- ordered Al0.5In0.5N (space group P4/mmm, No. 123), at a pressure of 3 GPa: MS2 atomic volume 11 Å3/atom
- Cs2LiLuCl6 (space group R-3m, No. 166): LDA atomic volume 26 Å3/atom
- wurtzite InP (space group P63mc), at 0.5 GPa: rSCAN atomic volume 25 Å3/atom; vs experimental value: InP (F-43m) at ambient pressure: volume = 25.03 Å³/atom (diffraction)
- Cu2Sb (dicopper antimonide) (space group P4/nmm, No. 129), +0.75% (001) biaxial strain: r2SCAN atomic volume 16 Å3/atom; vs experimental value: unstrained Cu2Sb (P4/nmm): volume = 16.28 Å³/atom (diffraction)
- Li2Al2SiGe3O12 (space group P1, No. 1), uniaxial [100] strain of +1.6%: rigid-ion Morse (force field) atomic volume 11 Å3/atom
- CuPt-ordered GaP0.5As0.5: SevenNet-0 (machine-learned potential) atomic volume 22 Å3/atom
- Ba2OS (space group R-3m, No. 166), -1% (0001) biaxial strain: LDA atomic volume 25 Å3/atom
- ZrSi3C2Ge2 (space group P3m1): PBE atomic volume 15 Å3/atom
- InScAl2O6 (space group P2_1/c, No. 14), -1% (001) biaxial strain: PET-MAD-S 1.6 (machine-learned potential) atomic volume 11 Å3/atom
- Pd3Ag3Sn2 (space group P4mm, No. 99), at a pressure of 10 GPa: PBE atomic volume 17 Å3/atom
- ordered CdS0.8Te0.2 (space group I-4m2, No. 119): PET-MAD-S 1.6 (machine-learned potential) atomic volume 27 Å3/atom
- Fe2BSb (space group P21), +2.25% biaxial strain in the (001) plane: MACE-MPA-0 (machine-learned potential) atomic volume 14 Å3/atom
- BaCaYAsO6 (space group F-43m, No. 216): PBE atomic volume 14 Å3/atom
- Pt4Pd3NiSi8 (space group Pm, No. 6), +1% (001) biaxial strain: r2SCAN atomic volume 15 Å3/atom
- Ga4Al4NP7 (space group Cm, No. 8): LDA atomic volume 19 Å3/atom
- ordered GaTe0.5Se0.5 (space group P3m1, No. 156), P3m1 chemical order, 33% hetero-pairs: PBE+D3(BJ) atomic volume 27 Å3/atom
- Lu2Si2O7 (lutetium pyrosilicate) (space group C2/m, No. 12): CHGNet 0.3.0 (machine-learned potential) atomic volume 13 Å3/atom; vs experimental value: volume = 12.51 Å³/atom (293 K, diffraction)
- Cs2Se (space group P63/mmc): PBEsol atomic volume 40 Å3/atom
- Ga5NSb4 (space group P4/mmm, No. 123): PET-OMAD-S (machine-learned potential) atomic volume 22 Å3/atom
- Sc2InN3 (space group P-3m1, No. 164), +2.4% (0001) biaxial strain: PBE atomic volume 12 Å3/atom
- CdCu3O4 (space group P3m1): MACE-MPA-0 (machine-learned potential) atomic volume 13 Å3/atom
- ordered ReS1.25Se0.75 (space group P3m1, No. 156): PBE+D3(BJ) atomic volume 18 Å3/atom
- CdVO3 (space group Cmcm, No. 63), starting from the Cmcm structure: MACE-MPA-0 (machine-learned potential) atomic volume 17 Å3/atom; vs experimental value: CdVO3 (Pnma): volume = 13.39 Å³/atom (diffraction)
- ZnSiO3 (zinc metasilicate) (space group Imm2, No. 44), -2% (010) biaxial strain: PET-OMat-S (machine-learned potential) atomic volume 9 Å3/atom; vs experimental value: unstrained ZnSiO3 (C2/c): volume = 11.05 Å³/atom (diffraction)
- HCdOCl (space group P6_3mc, No. 186), uniaxial [11-20] strain of +2.4%: PET-OMat-S (machine-learned potential) atomic volume 16 Å3/atom; vs experimental value: unstrained HCdOCl (P63mc): volume = 14.87 Å³/atom (diffraction)
- K3Ta2NbSe9 (space group P4/mmm): MACE-MPA-0 (machine-learned potential) atomic volume 27 Å3/atom
- RuAl2 (space group I4/mmm, No. 139), uniaxial [100] strain of -0.5%: PBE atomic volume 14 Å3/atom
- ErNi6Ge4Si2 (space group P6/mmm, No. 191): PBE atomic volume 13 Å3/atom
- CoNi3Si4 (space group Pm, No. 6), +4.5% (010) biaxial strain: GFN1-xTB (tight binding) atomic volume 14 Å3/atom
- ordered Cd0.5Zn0.5Te (space group P3m1, No. 156), -3% (0001) biaxial strain: LDA atomic volume 29 Å3/atom
- W2Mo2S3Se5 (space group P3m1, No. 156): GFN1-xTB (tight binding) atomic volume 19 Å3/atom
- LaMn2Ge2 (space group I4/mmm, No. 139), spin-polarized, FM: PBEsol atomic volume 17 Å3/atom